{"compound": "Cu₇V₂O₆", "space_group": "P3̄", "method": "r²SCAN+U", "remark": "the magnetic order is undecided", "magnetization M [Bohr magnetons per atom]": 0.07}
{"compound": "Cu₃WSe₅", "space_group": "C2", "method": "r²SCAN+rVV10", "E_f [eV atom⁻¹]": -0.24}
{"compound": "MgNpRuO₆", "space_group": "P1̄", "method": "DFT (r2SCAN)", "remark": "the magnetic order is undecided", "max. atomic moment [μB]": 1.04, "μ0M [T]": 0.07, "magnitude of the spin polarization at the Fermi level [%]": 34}
{"compound": "CrGaGe", "space_group": "P4/nmm", "method": "DFT (r2SCAN)", "volume per atom [Å³/atom]": 16.0}
{"compound": "MnSc2HfSe6", "space_group": "R3", "method": "r²SCAN+rVV10", "volume per atom [Å³/atom]": 23.6}
{"compound": "SrW₅Ge₃", "space_group": "P1̄", "method": "DFT (r2SCAN)", "E_f [eV atom⁻¹]": -0.12}
{"compound": "Cs2InBi", "space_group": "I41cd", "method": "r²SCAN+rVV10", "K0 [GPa]": 12}
{"compound": "Cs₃Mn₃InAsF₉", "space_group": "P4̄2₁m", "method": "DFT (r2SCAN)", "max. atomic moment [μB]": 4.28, "μ0M [T]": 0.00, "energetic preference for ferromagnetism over the lowest-lying alternative ordering [meV per magnetic atom]": -28}
{"compound": "NdTi₅Sb", "space_group": "I4mm", "method": "DFT (r2SCAN)", "volume per atom [Å³/atom]": 20.6}
{"compound": "Fr₄MnCl₆", "space_group": "R3̄c", "method": "r²SCAN+U+rVV10", "mass density [g/cc]": 4.82, "energy relative to competing phases [meV atom⁻¹]": 26}
{"compound": "Ga₂Ge₂O₆(C₂O₆)", "space_group": "C2/c", "method": "r²SCAN+rVV10", "E_f [eV atom⁻¹]": -1.61}
{"compound": "BeAs2O6", "space_group": "C2", "method": "r²SCAN+rVV10", "K0 [GPa]": 53}
{"compound": "Cu₂NbO₄F", "space_group": "Pma2", "method": "DFT (r2SCAN)", "magnetization M [Bohr magnetons per atom]": 0.00}
{"compound": "Ta2MoN5", "space_group": "C2", "method": "DFT (r2SCAN)", "E_f [eV atom⁻¹]": -0.94}
{"compound": "RuRe₂O₆", "space_group": "Pbcn", "method": "DFT (r2SCAN)", "computed band gap [eV]": 0.00}
{"compound": "Cr₃S₄", "space_group": "Cmcm", "method": "DFT (r2SCAN)", "K0 [GPa]": 94}
{"compound": "Bi₃NiO₆", "space_group": "P1̄", "method": "r²SCAN+U+rVV10", "mass density [g/cc]": 9.01, "energy relative to competing phases [meV atom⁻¹]": 60}
{"compound": "troilite (FeS)", "method": "r²SCAN+rVV10", "max. atomic moment [μB]": 3.16, "μ0M [T]": 0.00, "energetic preference for ferromagnetism over the lowest-lying alternative ordering [meV per magnetic atom]": -297, "experimental value": "ordered moment = 3.21 μB (for Fe)"}
{"compound": "chalcopyrite MgSiN₂", "method": "the RPA on formation and cohesion (on r²SCAN's orbitals)", "formation energy from exact exchange plus RPA correlation (EXX+RPA) [eV atom⁻¹]": -1.29, "RPA atomization energy per atom [eV atom⁻¹]": 5.13}
{"compound": "KAl₃Si", "space_group": "I4mm", "method": "DFT (r2SCAN)", "modulus of rigidity (G) [GPa]": 34.4, "Young's modulus [GPa]": 86}
{"compound": "ordered Hf₀.₅Ti₀.₅S₃", "space_group": "P1̄", "method": "r²SCAN+rVV10", "volume per atom [Å³/atom]": 19.5}
{"compound": "Ca₃HfO₅", "space_group": "P6₃/mmc", "method": "DFT (r2SCAN)", "E_f [eV atom⁻¹]": -3.23}
{"compound": "Gd₄O₅", "space_group": "C2/m", "method": "DFT (r2SCAN)", "remark": "the magnetic order is undecided", "max. atomic moment [μB]": 6.87, "μ0M [T]": 0.00, "energetic preference for ferromagnetism over the lowest-lying alternative ordering [meV per magnetic atom]": -20}
{"compound": "Zn₂AuO₃", "space_group": "C2/m", "method": "DFT (r2SCAN)", "volume per atom [Å³/atom]": 12.6}